Simulation summary

Calculations on the (11-20) surface of Ca5Mg [P-6m2] (t_film = 3.8 Å) with r2SCAN yield a surface energy γ of 0.5 J/m^2. Calculations on the (11-20) surface of GaAl3PSb3 [R3m] (t_film = 4.2 Å) with PET-OMat-S (machine-learned potential) yield a surface energy γ of 0.4 J/m^2. With evGW0@r2SCAN, we obtain for BeZnSe2 [Pna21] a calculated max. energy gap near EF of 4.067 eV and a calculated energy of the lowest unoccupied state relative to the highest occupied state of 4.067 eV. With PBEsol, we obtain for a substitutional ruthenium impurity at the silver site in silver indium diselenide [R-3m] (1 out of 13) a substitutional energy of 0.3 eV. Calculations on a two-dimensional crystal of TaMoSe4 [Pm] (layer count 1) with optPBE-vdW yield a vacuum work function of 5.6 eV. With r2SCAN, we obtain for a substitutional chromium impurity at the zinc site in LiNbO3-type zinc metatitanate (1 out of 8) (remark: doubtful) a net spin magnetization integrated over the cell of 4 Bohr magnetons. With HSE06, we obtain for the (11-20) surface of Ga3NPSb [P3m1] (t_film = 3.7 Å) (remark: doubtful: it includes the strain energy of another functional's geometry) a surface energy γ of 0.1 J/m^2. With r2SCAN, we obtain for the (100) surface of Ti2Mo2N3 [I4/mmm] (6.3 Å film) a vacuum work function of 3.3 eV. With SevenNet-l3i5 (machine-learned potential), we obtain for a neutral N vacancy (site 1 of 3) in Sr2CaWN4 [Pmn21] (32-atom cell, from the pure elements) an E_form of 3.1 eV. Calculations on the (100) surface of zinc telluride [P42/mnm] (t_film = 11.1 Å) with HSE06 yield a calculated min. direct gap of 2.556 eV. As measured, bulk ZnTe (F-43m) has a band gap of 2.26 eV (bulk). With PET-OMAD-S (machine-learned potential), we obtain for LaAuAlGa5 [P4mm] a VRH shear modulus G of 17.54 GPa, an E_VRH of 48.72 GPa, an ω_max(Γ) of the simulation cell of 341.3 cm-1, a ΔE_mix vs. P4/mmm LaAuGa6 and P4/mmm LaAuAl6 of 24.36 meV atom⁻¹ and a ν_VRH of 0.389. With MS1, we obtain for a film with its surfaces parallel to the (001) planes of Ni5SnAs2 (around 11 Å in thickness, indices relative to the ordered structure's axes) a vacuum work function of 5.0 eV. Calculations on the neutral indium vacancy (site 4 of 8) in In8Te3Se4S [P3m1] (calculated in a cell of 48 atoms) with DD-RSH-CAM yield a maximum atom-resolved spin moment of 0.105 Bohr magnetons. Calculations on a substitutional gallium impurity at the indium site (7-fold site) in Pt3In4 [R-3m] (1 out of 16) with PBEsol yield a substitutional energy of -0.2 eV. Calculations on half-Heusler HfRhAs [F-43m] with LAK yield a cell volume per atom of 19 A^3/atom. Calculations on the (11-20) surface of MgLa2MnO6 [R-3] (t_film = 8.2 Å) with r2SCAN+rVV10 yield an electron affinity (EA) of 4.1 eV. Calculations on the neutral fluorine vacancy (6-fold site) in Cs2HgF5 [P4/mmm] (32-atom cell, chemical potentials of the pure elements) with BEEF-vdW (remark: doubtful: it includes the strain energy of another functional's geometry) yield an E_form of 1.0 eV. Calculations on the (001) surface of YNi4Sn6 [I-42m] (t_film = 4.6 Å) with HSE06 (remark: doubtful: it includes the strain energy of another functional's geometry) yield a surface energy γ of 1.0 J/m^2. Calculations on a substitutional chromium impurity at the bismuth site (site 1 of 2) in triclinic bismuth orthotantalate (1 out of 4) with PBEsol yield a substitutional energy of -0.3 eV. Calculations on the (100) surface of URh2Ge2 [P4/nmm] (6.2 Å film) with PBEsol (remark: not the ground state) yield a vacuum work function of 4.1 eV. With MACE-MPA-0 (machine-learned potential), we obtain for the (001) surface of AuAgIn [P4/nmm] (t_film = 8.7 Å) a surface energy γ of 0.7 J/m^2. With r2SCAN, we obtain for Ga2SiO5 [Cmcm] a cell volume per atom of 10 A^3/atom. Calculations on the (10-10) surface of Y3PtAl3Ge2 [P-62m] (6.0 Å film) with r2SCAN yield a mean NN distance of 2.742 Å, a z_max − z_min of the slab's atomic positions of 4.911 Å and a minimum nearest-neighbour distance of 2.672 Å. With HISS, we obtain for YGeS [I4/mmm] a N(E) within ~0.4 eV of EF of 0.266 states/eV per atom. With PBEsol, we obtain for a substitutional nickel impurity at the germanium site in beta-germanium(IV) nitride (dopant: Ni, 4.17%) a net spin magnetization integrated over the cell of 3.999 Bohr magnetons and a maximum atom-resolved spin moment of 1.709 Bohr magnetons. With PET-OMAD-S (machine-learned potential), we obtain for A15 Nb3Pt a cell volume per atom of 17 A^3/atom. In experiments on it, the volume is 16.96 Å³/atom (diffraction). With PET-OMAD-S (machine-learned potential), we obtain for Ti3Cu2Al4 [C2/m] a VRH shear modulus G of 70.46 GPa, an E_VRH of 174.7 GPa, a ν_VRH of 0.240, a speed of sound (longitudinal, polycrystalline) of 6.610 km/s, a shear sound speed (polycrystalline) of 3.867 km/s and a Debye temperature from elastic wave velocities of 519.7 K. Calculations on a neutral Hf-on-In antisite in Hf4ZnInN2 [P-6m2] (32-atom cell, from the pure elements) with LDA (remark: doubtful: it includes the strain energy of another functional's geometry) yield an E_form of 1.1 eV. Calculations on a two-dimensional crystal of Mo2SSeTe2 [Cm] (layer count 1) with SCAN+rVV10 (remark: doubtful) yield a valence band maximum below the vacuum level of 5.3 eV. With r2SCAN, we obtain for the (001) surface of Al12Si [Im-3] (t_film = 11.4 Å) a N(E) within ~0.2 eV of EF of 0.389 states/eV per atom. With HSE06, we obtain for a substitutional cadmium impurity at the aluminum site (next to 3 Al, 2 Ni and 3 Pt) in PtNi3Cu2Al4 [P3m1] (1 out of 16) (remark: doubtful: it includes the strain energy of another functional's geometry) a substitutional energy of 1.6 eV. With HSE06, we obtain for Ni substituting for Ir in V2MoIr [Fm-3m] (1 in 8) a N(E) within ~0.4 eV of EF of 0.490 states/eV per atom, a degree of spin polarisation around EF of 71.73 %, a net spin magnetization integrated over the cell of 10.27 Bohr magnetons and a maximum atom-resolved spin moment of 1.238 Bohr magnetons.